Simulation summary

Mn3S2Te2Zn (space group Pm, #6) (+1.2% shear strain between [001] and [010]) was studied in HSE, where its magnetization M equals 0.00 Bohr magnetons per atom. Within r²SCAN, zinc-blende manganese telluride is found to have a highest zone-center phonon frequency of the computed cell of 187.9 cm^-1 and a maximum spin magnetic moment on a single atom of 4.642 μ_B. In experiments on MnTe (NiAs type, P63/mmc), the ordered moment is 5 μB (for Mn). Ag6In (space group C2/m, #12) was studied in HISS, where its density of states N(E) averaged over approximately EF ± 0.2 eV equals 0.226 states/eV per atom. Within r²SCAN, gray tin (tin) (+2.4% biaxial strain in the (001) plane, other dimensions held) is found to have a density of states N(E) averaged over approximately EF ± 0.2 eV of 0.051 states/eV per atom, a strain-induced change in total energy of 11.66 meV per atom and an average of the two in-plane principal stresses (tension taken as positive) of 2.070 GPa. Within PET-OMat-S (machine-learned potential), L12 TiCo3 (space group Pm-3m) is found to have an atomic volume of 11.4 A^3/atom. When it is measured, the volume is 11.80 Å³/atom (diffraction). C4Hf3Ti (space group P4/mmm, #123) was studied in GGA-PBEsol, where its intrinsic resistivity at 300 K equals 19.2 micro-ohm cm. Cd2SSe3Zn2 (space group P3m1, #156) was studied in DFT-LDA, where its electron effective mass m* equals 0.07 m0. Within GGA-PBEsol, θ-Al2O3 (space group C2/m) is found to have an ε(0) of 8.9. As measured, Al2O3 (phase not stated) has a static permittivity of 10 (approximate). sphalerite-type cadmium telluride (+1.5% uniaxial strain along [110]) was studied in r²SCAN+D4, where its strain-induced change in total energy equals 0.942 meV per atom and its uniaxial stress (tension positive) equals 0.577 GPa. Within HSE, dinickel silicide (space group Fm-3m, #225) is found to have a calculated E_gap of 0.00 eV. Experiment gives Ni2Si (Pnma) a band gap of 0 eV (metallic, no gap). Within r²SCAN+D3(BJ), gallium(II) sulfide (space group R-3m, #166) (+0.75% shear strain between [11-20] and [0001]) is found to have a calculated E_gap of 1.98 eV. In experiments on GaS (3-layer polytype, R-3m), the band gap is 2.55 eV (film, room-temperature photoluminescence). AsCuLa2S5 (space group Ima2, #46) was studied in HSE, where its atomic volume equals 21.1 A^3/atom.